DFT results

## Zr2Ti2NbN5 in Immm, +1.5% biaxial strain in the (100) plane
MACE-MPA-0 (machine-learned potential) results
mean atomic volume: 11 Å³ per atom

## NiCo3Si8 in Pmmm, No. 47, +3% uniaxial strain along [100]
PET-OMat-S (machine-learned potential) results
mean atomic volume: 13 Å³ per atom

## PdLu4Ge8 in Pmm2, No. 25
DFT-PBE results
mean atomic volume: 20 Å³ per atom

## Ta3ZrSi4 in Pmm2, No. 25
PET-MAD-S 1.6 (machine-learned potential) results
mean atomic volume: 16 Å³ per atom

## La3YO6 in Cm, +1% biaxial strain in the (001) plane
PET-OMat-S (machine-learned potential) results
mean atomic volume: 16 Å³ per atom

## Ti2PtRh in P4/mmm, No. 123
DFT-PBEsol results
mean atomic volume: 15 Å³ per atom

## A15 SnTa3, +2.4% biaxial strain in the (001) plane
MACE-MPA-0 (machine-learned potential) results
mean atomic volume: 19 Å³ per atom
experimental value: unstrained SnTa3 (Pm-3n): volume = 18.36 Å³/atom (diffraction)

## MoHfLi2O4 in P-6m2, No. 187
DFT-PBE results
mean atomic volume: 10 Å³ per atom

## Al2GaScN4 in Cm, No. 8
SevenNet-l3i5 (machine-learned potential) results
mean atomic volume: 12 Å³ per atom

## diindium trioxide in P-3m1, No. 164
DFT-r2SCAN results
mean atomic volume: 12 Å³ per atom
experimental value: In2O3 (R-3c): volume = 12.61 Å³/atom (diffraction)

## NiIrMnNb in Pmm2, No. 25
DFT-PBEsol results
mean atomic volume: 13 Å³ per atom

## Hg9Co2K in P6/mmm, No. 191, +1% uniaxial strain along [1-100]
DFT-PBE results
mean atomic volume: 25 Å³ per atom

## magnesium monoxide in Fm-3m, No. 225, +1.5% uniaxial strain along [111]
PET-MAD-S 1.6 (machine-learned potential) results
mean atomic volume: 9 Å³ per atom
experimental value: unstrained MgO (Fm-3m): volume = 9.28 Å³/atom (77 K, diffraction)

## Co4Sm4Si5As2 in I4/mmm, No. 139
DFT-PBE results
mean atomic volume: 17 Å³ per atom

## Ta2LaYO8 in C2, No. 5
MACE-MPA-0 (machine-learned potential) results
mean atomic volume: 13 Å³ per atom

## fcc gold
MACE-MPA-0 (machine-learned potential) results
mean atomic volume: 18 Å³ per atom
experimental value: volume = 16.96 Å³/atom (diffraction)

## FeMoP in Pnma, No. 62
DFT-PBEsol results
mean atomic volume: 12 Å³ per atom

## face-centered cubic nickel
DFT-PBEsol results
mean atomic volume: 10 Å³ per atom
experimental value: volume = 10.94 Å³/atom (293 K, diffraction)

## GePbCSn in Pmm2, No. 25
optB88-vdW results
mean atomic volume: 25 Å³ per atom

## SnMg2SiN4 in C2, No. 5
MACE-MPA-0+D3(BJ) (machine-learned potential) results
mean atomic volume: 12 Å³ per atom

## SnMnCu2Te4 in I-42m, No. 121, at 4 GPa
DFT-PBEsol results
mean atomic volume: 26 Å³ per atom

## Sc6YN7 in R-3m, No. 166, -0.5% biaxial strain in the (0001) plane
PET-OMat-S (machine-learned potential) results
mean atomic volume: 12 Å³ per atom

## SnGeO4 in Cmmm, No. 65, +1% biaxial strain in the (001) plane
rigid-ion Morse (force field) results
mean atomic volume: 11 Å³ per atom

## Os2KS6 in Fd-3m, No. 227
DFT-PBE results
mean atomic volume: 24 Å³ per atom

## InScN2 in R-3m, No. 166
DFT (LDA) results
mean atomic volume: 12 Å³ per atom

## B1 zirconium(III) nitride
DFT-PBE results
mean atomic volume: 12 Å³ per atom
experimental value: volume = 11.99 Å³/atom (diffraction)

## Al2Ga2AsP3 in Fmm2, No. 42, +2% uniaxial strain along [010]
PBE+D4 results
mean atomic volume: 21 Å³ per atom

## Al4NbTi in Amm2, No. 38
DFT-r2SCAN results
mean atomic volume: 16 Å³ per atom

## niobium(V) fluoride in I4/m, No. 87
PBE+D3(BJ) results
mean atomic volume: 15 Å³ per atom
experimental value: NbF5 (C2/m): volume = 14.72 Å³/atom (diffraction)

## Sn8AuPd in C222, No. 21, +1.5% biaxial strain in the (100) plane
DFT-PBE results
mean atomic volume: 26 Å³ per atom

## sodium bromide in F-43m, No. 216
DFT-PBE results
mean atomic volume: 37 Å³ per atom
experimental value: NaBr (Fm-3m): volume = 26.65 Å³/atom (305 K, diffraction)

## α-hexaboron monoxide, -0.8% uniaxial strain along [1-100]
DFT-PBEsol results
mean atomic volume: 7 Å³ per atom
experimental value: unstrained B6O (R-3m): volume = 7.37 Å³/atom (diffraction)